DFT-PBEsol predicts that Cs2S [Pnma] has a mean atomic volume of 38.7 Å3/atom. Measurements on it find a volume of 39.93 Å³/atom (diffraction). DFT-r2SCAN predicts that hexagonal ordered Hf0.5Zr0.5 [P-6m2, No. 187] (under 3 GPa pressure) has a mean atomic volume of 22.3 Å3/atom. MACE-MPA-0 (machine-learned potential) gives AgAu2Sn [F-43m] a mean atomic volume of 19.7 Å3/atom. EAM (force field) gives tetragonal Co3Pt2Cu3 [P-4m2, No. 115] (uniaxial strain ε = +0.75% along [001]) a mean atomic volume of 11.8 Å3/atom. DFT-PBE gives cubic BaTiO3 [Pm-3m] (+1.6% biaxial strain in the (001) plane) a mean atomic volume of 13.4 Å3/atom. In experiments on unstrained BaTiO3 (Pm-3m), the volume is 12.89 Å³/atom (diffraction). SevenNet-0 (machine-learned potential) predicts that orthorhombic La2WO6 [P2_12_12_1, No. 19] (uniaxial strain ε = +1% along [010]) has a mean atomic volume of 15.4 Å3/atom. Experimentally, unstrained La2WO6 (Pmn21) has a volume of 15.04 Å³/atom (298 K, diffraction). DFT-PBEsol gives cubic KCdF3 a mean atomic volume of 16.9 Å3/atom. Experiment gives KCdF3 (Pnma) a volume of 16.13 Å³/atom (diffraction). DFT-PBE predicts that monoclinic ordered AlP0.5As0.5 [Cm, No. 8] ((001) in-plane biaxial strain of +0.8%) has a mean atomic volume of 22.5 Å3/atom. SevenNet-l3i5 (machine-learned potential) gives cubic perovskite SrCoO3 a mean atomic volume of 11.6 Å3/atom. In the lab, it shows a volume of 11.23 Å³/atom (diffraction). DFT-PBE predicts that hexagonal Er3PrFe14Si6 [P6/mmm, No. 191] has a mean atomic volume of 14.3 Å3/atom. DFT-PBEsol gives monoclinic ordered Ga0.5Al0.5N [Pm, No. 6] ((010) in-plane biaxial strain of +1.2%) a mean atomic volume of 11.1 Å3/atom. vdW-DF-cx predicts that Ge4SSe3 [Pm] has a mean atomic volume of 22.5 Å3/atom.